DFT results

At the vdW-DF-cx level, trigonal TaZrC2 (space group P-3m1) shows an average volume per atom of 11.9 A^3/atom.

According to PET-OMat-S (machine-learned potential), TiCu4 (space group I4/m) (+1.5% biaxial strain in the (001) plane) has an average volume per atom of 12.7 A^3/atom.

At the HSE06 level, rhombohedral cesium hexafluorotantalate (CsTaF6) (space group R-3) (remark: doubtful: it relaxed to a cell whose proportions differ from the given one's by over 8%) shows an average volume per atom of 29.4 A^3/atom.

At the LDA level, CaZn (space group Pnma) shows an average volume per atom of 24.1 A^3/atom.

According to SG4, tetragonal ZnPt3Sc4 (space group P4/mmm) (+0.8% biaxial strain in the (001) plane) has an average volume per atom of 17.6 A^3/atom.

At the MACE-MPA-0 (machine-learned potential) level, tetragonal USbTe (space group P4/nmm) shows an average volume per atom of 28.0 A^3/atom. As measured, USbTe (P4/nmm) has a volume of 28.15 Å³/atom (diffraction).

At the r²SCAN level, CuAlTe2 (space group I-42d) (-0.8% uniaxial strain along [100]) shows an average volume per atom of 27.3 A^3/atom.

At the PBEsol level, cubic MnZrSrBaO6 (space group F-43m) (spins parallel) shows an average volume per atom of 12.6 A^3/atom.

According to HSE06, CaH2 (space group Fm-3m) (-0.5% biaxial strain in the (001) plane) has an average volume per atom of 13.2 A^3/atom. In the lab, unstrained CaH2 (Pnma) shows a volume of 12.23 Å³/atom (293 K, diffraction).

At the r2SCAN0 level, Ge (space group C2/m) shows an average volume per atom of 23.3 A^3/atom. When Ge (Fd-3m) is measured, the volume is 22.64 Å³/atom (298 K, diffraction).

According to PBEsol, trigonal Al5InB2N8 (space group P3m1) has an average volume per atom of 9.9 A^3/atom.

According to MACE-MPA-0 (machine-learned potential), tetragonal ordered Sc0.8Ga0.2N (space group I4/m) has an average volume per atom of 11.1 A^3/atom.

At the r²SCAN level, orthorhombic PtIrRuMo3 (space group Amm2) (at 8 GPa) shows an average volume per atom of 14.5 A^3/atom.

According to PBEsol, monoclinic In2Cu2Te3S (space group C2) has an average volume per atom of 27.1 A^3/atom.

At the PBEsol level, orthorhombic Pd2Ni2Pt4Zn (space group Imm2) shows an average volume per atom of 13.7 A^3/atom.

At the PET-OMAD-S (machine-learned potential) level, tetragonal Ru3V5 (space group P4/mmm) shows an average volume per atom of 13.0 A^3/atom.